Formula & Space group & System & Functional & Remark & Result & experiment \\
\hline
FeB-type MnB & - & -2% biaxial strain in the (100) plane & PET-OMat-S (machine-learned potential) & - & E(ε) − E(0) 9.889 meV per atom; ⟨σ$_∥$⟩ (tension positive) -9.499 GPa & - \\
Ba$_2$SrPbSe$_4$ & P2/m, No. 10 & +2.25% biaxial strain in the (001) plane, other dimensions held & evGW0@r²SCAN & - & calculated band gap 3.15 eV & - \\
NaLiZnS$_2$ & P3m1, No. 156 & - & HSE & - & V/N 18.4 Å³ per atom & - \\
Hf$_2$Ti$_2$O & P4/mmm, No. 123 & +2% uniaxial strain along [110], other dimensions held & PBEsol+DMFT & - & maximum PM-phase persistent d-shell moment 0.155 Bohr magnetons; max. instantaneous d moment 1.603 Bohr magnetons; quasiparticle mass enhancement 1.138 & - \\
Nb$_6$ReAl & Pm$\bar{3}$, No. 200 & - & PET-MAD-S 1.6 (machine-learned potential) & - & bulk modulus 148 GPa & - \\
Rb$_3$NaAuICl$_2$ & Pm, No. 6 & +0.75% shear strain between [100] and [010] & GGA-PBEsol & - & frequency of the lowest Γ-point optical mode (negative values denote imaginary frequencies) 27.76 cm-1 & - \\
AgInTe$_2$ & I$\bar{4}$2d, No. 122 & at 0.5 GPa & PET-MAD-S 1.6 (machine-learned potential) & - & V/N 33.6 Å³ per atom & AgInTe2 (I-42d) at ambient pressure: volume 33.02 Å³/atom (diffraction) \\
CaRuPb$_2$O$_6$ & R$\bar{3}$, No. 148 & - & r²SCAN & - & unit-cell edge length a 5.935 Å; length of lattice vector c 13.55 Å; density ρ 7.854 g cm⁻³; mean distance to the closest neighbouring atom 2.075 Å & - \\
Sc$_2$PBi & P6$_3$/mmc, No. 194 & +0.5% biaxial strain in the (11-20) plane & GGA-PBEsol & - & frequency of the lowest Γ-point optical mode (negative values denote imaginary frequencies) 49.57 cm-1 & - \\
Ta$_3$TiRh$_4$ & I4/mmm, No. 139 & - & HSE12s & - & V/N 15.2 Å³ per atom & - \\
V$_4$Ni & C2/m, No. 12 & -3% biaxial strain in the (001) plane & GGA-PBEsol & - & V/N 12.1 Å³ per atom & - \\
SnGe$_4$Si & Imm2, No. 44 & - & LDA & doubtful: the gap is so narrow that the bands may be crossed or inverted & calculated band gap 0.14 eV & - \\